DFT results

rev-vdW-DF2 predicts that MoSe8TiW2 (space group Pmm2) has an energy of formation of -0.66 eV per atom.

MACE-MPA-0 (machine-learned potential) gives a (100)-oriented surface of B4Cr3 (space group Immm) (7.2 Å thick layer) a surface energy of 3.42 J/m².

PET-OMat-S (machine-learned potential) gives Hf4Tl3 (space group P6/mmm) an energy of formation of 0.20 eV per atom.

HSE06@PBE predicts that the (10-10) surface of wurtzite AlN (space group P63mc) (10.8 Å film) has a theoretical band gap of 3.94 eV. Measurements on bulk AlN (2H, P63mc) find a band gap of 6.2 eV (300 K).

HSE06@PBE gives rutile GeO2 (space group P42/mnm) a theoretical widest gap near the Fermi level of 3.427 eV and a theoretical gap between filled and empty levels of 3.427 eV. As measured, it has a band gap of 4.68 eV (rutile, 10 K, optical absorption).

EAM (force field) gives a (010)-oriented surface of Ag2Al2Cu (space group Immm) (5.9 Å thick layer) a surface energy of 1.13 J/m².

HSE gives Sn2GeSb6S3Te9 (space group Cm) (remark: doubtful: it includes the strain energy of another functional's geometry) an energy of mixing from GeSb2STe3 and SnSb2STe3 in the R3m structure of -0.772 meV/atom.

r²SCAN gives the point defect Mo_{Hf} (next to 2 C and 4 N) in CHf2N (space group P-1) (1 out of 16) a lattice constant a of 3.238 Å, a lattice constant b of 5.595 Å, a lattice constant c of 5.603 Å, a mean distance from the doped site to its 6 nearest neighbours of 2.324 Å and a change in volume per atom of -0.788 %.

MACE-MPA-0 (machine-learned potential) gives FeInS4Sc (space group Imma) an energy of formation of -0.90 eV per atom.

GGA-PBEsol gives MgZnO2 (space group P-4m2) a volume of 11.8 Å³ per atom.

GGA-PBEsol predicts that a neutral Si-on-V antisite in A15 V3Si (space group Pm-3n) (32-atom cell, V-rich) has a defect formation energy of 1.83 eV.

GGA-PBEsol predicts that a slab model of the (100) surface of AgCuIn4 (around 10 angstroms thick, outermost indium swapped out for aluminum) has a density of states within about 0.2 eV of the Fermi level of 0.310 states/eV per atom.

GGA-PBEsol predicts that C2NbSi (space group P3m1) has a density of states within about 0.2 eV of the Fermi level of 0.596 states/eV per atom and a mean Fermi velocity of 2.994 10⁵ m/s.

GGA-PBE gives the point defect C_{B} in AlB2-type B2Y (-1% (0001) epitaxial strain, dopant fraction 1/16) a substitution energy of 0.50 eV.

GGA-PBEsol gives the (11-20) surface of KBrF6 (space group R-3) (3.8 Å film) an electron affinity of 4.61 eV.

r²SCAN gives γ-O7Si2Y2 a volume of 12.9 Å³ per atom. Experiment gives O7Si2Y2 (C2/m) a volume of 12.92 Å³/atom (280 K, diffraction).

AM05 predicts that a (110)-oriented surface of chalcopyrite AgGaS2 (7.9 Å thick layer) (remark: doubtful: it includes the strain energy of another functional's geometry) has a surface energy of 0.37 J/m².

rev-vdW-DF2 gives an atomically thin sheet of BiSbSnTe4 (space group R3m) (2 layers thick) a cleavage energy of 0.36 J/m².

GGA-PBEsol gives CsP2S6Tl (space group Imm2) a bulk modulus of 10 GPa.

GGA-PBE predicts that a (001)-oriented surface of MoSi6Ta2 (space group C222) (6.5 Å thick layer) has a work function of 4.19 eV.

GGA-PBE predicts that the neutral point defect Al_{Ga} in a sheet of Al3Ga2InTe6 (36 atoms per supercell) has a height between the outermost atoms of 5.186 Å, a mean outward shift of the defect site's first shell of neighbours of 0.014 Å and a largest shift of a host atom of 0.048 Å.

r²SCAN predicts that an atomically thin sheet of r-BN (1-layer slab) has an ionization potential of 6.06 eV.

r²SCAN+rVV10 predicts that a neutral Sb interstitial in half-Heusler ScNiSb (space group F-43m) (24-atom cell) has a theoretical widest gap near the Fermi level of 0.253 eV and a theoretical gap between filled and empty levels of 0.000 eV. In experiments on undoped ScNiSb (F-43m), the band gap is 0.38 eV (Arrhenius fit of resistivity).

rSCAN gives AlIn5N6 (space group P3m1) a theoretical widest gap near the Fermi level of 0.281 eV and a theoretical gap between filled and empty levels of 0.281 eV.